Task: estimate the optB86b-vdW result for NbRu5PtAl5 intermetallic (I-4m2, no. 119).
Answer: density of states N(E) averaged over approximately EF ± 0.4 eV 0.421 states/eV per atom

Q: What does DFT (r2SCAN) give for the barium silver chloride BaAgCl6 (C2/m, no. 12)?
A: The atomic volume is 26.1 A^3/atom.

Q: What does SCAN give for the lead magnesium sulfide PbMgS2 (I-42d, no. 122)?
A: The electron band mass is 0.51 mₑ.

Task: estimate the DFT-PBEsol result for Fe4AuGeC2 (P-6m2, no. 187).
Answer: elastic stiffness constant C13 167.9 GPa, elastic stiffness constant C33 291.6 GPa, elastic stiffness constant C44 52.89 GPa, highest spin moment of any atom 1.514 μ_B, Poisson's ratio (Hill) 0.370 and longitudinal acoustic velocity (polycrystalline average) 5.440 km/s

Q: What does DFT-PBEsol give for Mn3CP (Cmcm)?
A: The density of states N(E) averaged over approximately EF ± 0.2 eV is 0.574 states/eV per atom, the spin polarisation of the electronic states near the Fermi level is -15.64 % and the highest spin moment of any atom is 1.875 μ_B.

Task: estimate the PBEsol+DMFT result for Y2Mo2O7 (Fd-3m).
Answer: largest long-lived d-shell local moment in the paramagnetic state 1.683 μ_B, largest instantaneous d-electron local moment 2.150 μ_B and quasiparticle mass renormalization 4.327

Q: What does EAM (force field) give for Fe2CoPt2Ni3 intermetallic (Pmmm, no. 47) (-1.5% uniaxial strain along [100])?
A: The energy relative to the unstrained structure is 0.476 meV/atom and the applied uniaxial stress (σ > 0 for tension) is -0.807 GPa.

Q: What does DFT-PBEsol give for MnCoCdSi (P4mm) (+2.4% biaxial strain in the (100) plane)?
A: The atomic volume is 13.4 A^3/atom.

Q: What does r²SCAN+D3(BJ) give for MoW3S7Te (P3m1, no. 156)?
A: The elastic stiffness constant C33 is 54.68 GPa, the elastic stiffness constant C44 is 17.13 GPa and the Poisson's ratio (Hill) is 0.210.

Task: estimate the DFT-PBEsol result for Ba3Ga3Si2SbO14 (P321, no. 150).
Answer: electron band mass 0.44 mₑ

Q: What does hybrid DFT (HSE06) give for LaIn2 intermetallic (P6/mmm, no. 191) (remark: doubtful: it includes the strain energy of another functional's geometry)?
A: The ΔEf is -0.64 eV per atom.

Q: What does DFT-PBEsol give for SnGe4Se5 (C2/m, no. 12) (+1% uniaxial strain along [100])?
A: The atomic volume is 22.5 A^3/atom.

Q: What does DFT-PBEsol give for Au6InSb (Pmm2) (+1.5% uniaxial strain along [100])?
A: The energy relative to the unstrained structure is 0.606 meV/atom and the applied uniaxial stress (σ > 0 for tension) is 0.970 GPa.

Task: estimate the optB88-vdW result for GeSe (P6_3/mmc, no. 194) (+1.2% biaxial strain in the (10-10) plane).
Answer: density of states N(E) averaged over approximately EF ± 0.2 eV 0.182 states/eV per atom and mean carrier speed at the Fermi energy 4.168 10⁵ m/s

Q: What does hybrid DFT (HSE06) give for the lanthanum oxide La2O3 (Pnma, no. 62)?
A: The atomic volume is 15.7 A^3/atom.
Experimentally, La2O3 (Ia-3) has a volume of 18.62 Å³/atom (diffraction).

Task: estimate the DFT-PBEsol result for the zinc lead telluride ZnPbTe2 (P4/mmm, no. 123).
Answer: volumetric mass density 7.691 g/cm³, nearest-neighbor distance averaged over all atoms 3.049 angstrom, cell length a 4.323 angstrom, c lattice constant 6.097 angstrom and ⟨dNN⟩ (Zn site, 6-fold coordination) 3.054 angstrom